DFT results

HfAsS (space group No. 129)
functional: r²SCAN
D_calc: 8.79 g/cc
decomposition energy (negative if stable): 210 meV per atom
atomization energy per atom: 5.22 eV atom⁻¹
density of states at the Fermi energy: 0.36 per eV per atom

PbTcO3 (space group Imma)
functional: HSE06
theoretical direct gap E_g^dir: 2.59 eV

Ca₄ScGaAl₂O₁₀ (space group No. 14), (101)-oriented surface
functional: r²SCAN
surface energy per unit area: 1.49 J/m2

WB₆O₁₂ (space group No. 148)
functional: PBEsol
net magnetic moment μ: 0.00 μB per atom

Hf₅CuAu₃ (space group No. 107)
functional: r²SCAN
rigidity modulus: 52 GPa
modulus of elasticity: 138 GPa

CsAgZrS₃ (space group No. 63)
functional: r²SCAN
net magnetic moment μ: 0.00 μB per atom

NaGdAg₆V₈O₈F₃₂ (space group No. 1)
functional: HSE06
theoretical band gap: 0.93 eV

Hf₂₁Te₆Se₈ (space group No. 44), spin-unpolarized
functional: r²SCAN+rVV10
ΔH_f: -0.92 eV atom⁻¹

HfTi₂AlC₂ (space group No. 194), (202̄1)-oriented surface
functional: r²SCAN
surface energy per unit area: 2.22 J/m2

TiSb₂ (space group No. 12)
functional: r²SCAN+rVV10
remark: the magnetic order is undecided
net magnetic moment μ: 0.04 μB per atom

YZrPd₂ (space group No. 38), (001)-oriented surface
functional: r²SCAN
surface energy per unit area: 1.27 J/m2

Ba2(SO4)2·H2O (space group P1)
functional: r²SCAN
ΔH_f: -2.12 eV atom⁻¹

Mg₃AsN (space group No. 74)
functional: r²SCANh
ΔH_f: -0.91 eV atom⁻¹

TiWC₂ (space group No. 141)
functional: r²SCAN
D_calc: 10.46 g/cc
decomposition energy (negative if stable): 111 meV per atom
atomization energy per atom: 7.47 eV atom⁻¹
density of states at the Fermi energy: 0.38 per eV per atom

BaPt₄ (space group No. 166)
functional: r²SCAN
net magnetic moment μ: 0.00 μB per atom

Cu₂ZnSiS₄ (space group No. 7)
functional: HSE06
theoretical direct gap E_g^dir: 3.06 eV
experimental value: Cu2ZnSiS4 (wurtz-stannite, Pmn21): smallest direct gap 3.32 eV (300 K)

ScCl₂ (space group No. 194)
functional: r²SCAN+D4
rigidity modulus: 16 GPa
modulus of elasticity: 40 GPa

IrPO4 (space group Cmcm), (112) surface
functional: r²SCAN
surface energy per unit area: 1.46 J/m2

ordered Rb₀.₅Na₀.₅SmO₂ (space group No. 194)
functional: r²SCAN
ΔH_f: -2.89 eV atom⁻¹

Y₂HfN₃ (space group No. 164)
functional: r²SCAN
rigidity modulus: 145 GPa
modulus of elasticity: 351 GPa

YGa2 (space group P6/mmm)
functional: r²SCAN
net magnetic moment μ: 0.00 μB per atom

baryte (BaSO₄)
functional: PBEsol
theoretical direct gap E_g^dir: 6.26 eV

YMgSiO₄F (space group No. 15), (100)-oriented surface
functional: r²SCAN+rVV10
surface energy per unit area: 0.95 J/m2

S₆O₁₇ (space group No. 1)
functional: HSE06
theoretical band gap: 5.18 eV

MoO₃ (space group No. 19)
functional: HSE06
theoretical direct gap E_g^dir: 3.77 eV
experimental value: MoO3 (orthorhombic alpha-MoO3, Pnma): smallest direct gap 3.2 eV (nanostructure, diffuse reflectance spectroscopy)

Nd2GeS (space group C2/c)
functional: r²SCAN+rVV10
ΔH_f: -1.72 eV atom⁻¹

BaSiAs₂ (space group No. 122)
functional: HSE06
net magnetic moment μ: 0.00 μB per atom

Mn₂O₃ (space group No. 148)
functional: r²SCAN
V/N: 10.1 Å³ per atom
experimental value: Mn2O3 (Ia-3): volume 10.48 Å³/atom (diffraction)

LiCa₅V₃O₉ (space group No. 8)
functional: HSE06
V/N: 11.8 Å³ per atom

K₅Li₃BaMgNi₂As₄S₄ (space group No. 2)
functional: HSE06
theoretical direct gap E_g^dir: 1.59 eV
theoretical band-gap energy (incl. SOC): 1.59 eV

LaRhSe3 (space group Pnma)
functional: r²SCAN
rigidity modulus: 40 GPa
modulus of elasticity: 103 GPa

luzonite Cu₃AsS₄
functional: r²SCAN
ΔH_f: -0.28 eV atom⁻¹
experimental value: Cu3AsS4 (phase not stated): formation enthalpy -172.2 kJ/mol (298 K, EMF)